Calculated properties

Within DFT (r2SCAN), BaPt2S3 [P41212] is found to have a volume of 24.0 Å³ per atom. Measurements on it find a volume of 23.55 Å³/atom (diffraction).